Crystal	Space group	Case	experiment	Method	Remark	Calculated min. direct gap [eV]
M'-YTaO4	P2/c	-0.5% biaxial strain in the (010) plane	unstrained YTaO4 (C2/c): optical gap = 5.0 eV (single crystal, absorption edge from Tauc plots of polarized transmittance)	EV93	-	4.721
PtS	P4$_{2}$/m, #84	uniaxial strain ε = -4.5% along [110]	PtS (tetragonal, B17, P42/mmc): band gap = 0.64 eV (polycrystal, thermal gap, p-type)	GGA-PBEsol	doubtful: the gap is so narrow that the bands may be crossed or inverted	0.194
CuInS$_{2}$	I$\bar{4}$2d, #122	using the CuInSe$_{2}$ cell parameters	unstrained CuInS2 (chalcopyrite, I-42d): band gap = 1.53 eV	HSE	-	0.877
hexagonal LiIO$_{3}$	-	-	-	M06-2X	-	8.465
CaB$_{2}$SiS$_{6}$	P1, #1	-	-	evGW0@r²SCAN	-	4.545
GaAl$_{2}$BP$_{4}$	R3m, #160	-	-	HSE	-	1.878
Bi$_{3}$AlSe$_{6}$	R3m, #160	-	-	DD-r²SCANH+SOC	doubtful: the k-points may have missed a band edge, or a crossing of bands	0.481
ScCa$_{2}$BiO$_{6}$	R3, #146	[0001], [11$\bar{2}$0] shear strain component = +2.25%	-	TASK	-	3.235
Ba$_{2}$Ta$_{2}$O$_{7}$	Imma, #74	[001], [010] shear strain component = +1.2%	-	evGW0@r²SCAN	-	5.127
Cs$_{2}$RbAsF$_{6}$	Fm$\bar{3}$m, #225	-	-	HSE	-	5.861
Na3Sr3P2Sb	P-62m	-	-	DD-RSH-CAM	-	1.693
InPS$_{3}$Se	P1, #1	uniaxial strain ε = -3% along [001]	-	evGW@r²SCAN	-	4.009